With r2SCAN, we obtain for V4B3N (space group Cmcm) a theoretical density of 5.84 g/cm³, an energy above the lowest-energy combination of other phases of 21 meV atom⁻¹, a cohesion energy of 6.26 eV atom⁻¹ and a DOS at EF of 0.28 per eV per atom. With r2SCAN, we obtain for a (0001)-oriented trigonal Cu13BeO surface (space group P-3m1, no. 164) a γ_surf of 0.1 J/m^2. With HSE06, we obtain for rhombohedral ordered In0.5Al0.5As (space group R3m, no. 160) a computed minimum vertical gap between the valence and conduction bands of 1.33 eV and a computed fundamental gap including spin–orbit effects of 1.21 eV. With r2SCAN, we obtain for tetragonal KBaHO (space group P4/nmm, no. 129) a self-trapping energy of the hole polaron of 0.49 eV and a depth of the hole polaron level of 1.72 eV. With r2SCAN, we obtain for a neutral Al vacancy in Al7Si4As7 (space group P3m1) a net magnetic moment of the vacancy supercell relative to the pristine supercell of 0.00 Bohr magnetons. When ZrN (cubic, Fm-3m) is measured, the density is 7.3 g/cm³ (293 K). Calculations on hexagonal zirconium nitride (space group P63/mmc, no. 194) with LDA yield a theoretical density of 7.55 g/cm³, an energy above the lowest-energy combination of other phases of -110 meV atom⁻¹ and a DOS at EF of 0.12 per eV per atom. As measured, AlF3 (R-3c) has a bulk modulus of 53.06 GPa (powder, 295 K, diamond-anvil X-ray diffraction). With r2SCAN, we obtain for monoclinic aluminum fluoride (space group P21/m, no. 11) a bulk modulus B0 of 45 GPa. With r2SCAN, we obtain for orthorhombic CsB2C4N (space group Amm2, no. 38) a net magnetic moment μ of 0.0 μB per atom. Calculations on a (10-10)-oriented trigonal Pt3CuSn4 surface (space group P-3m1, no. 164) with r2SCAN yield a work function Φ of 4.5 eV. Calculations on tetragonal Li3In3GeTe4Se4 (space group P-4, no. 81) with r2SCAN+rVV10 yield a shear modulus of 12 GPa and a modulus of elasticity of 31 GPa. With r2SCAN+rVV10, we obtain for trigonal Hg2PdSb2F18 (space group P-3, no. 147) a bulk modulus B0 of 28 GPa. Calculations on cubic Co8Zn3Ge5 (space group Pm-3m, no. 221) with r2SCAN yield a shear modulus of 75 GPa and a modulus of elasticity of 199 GPa.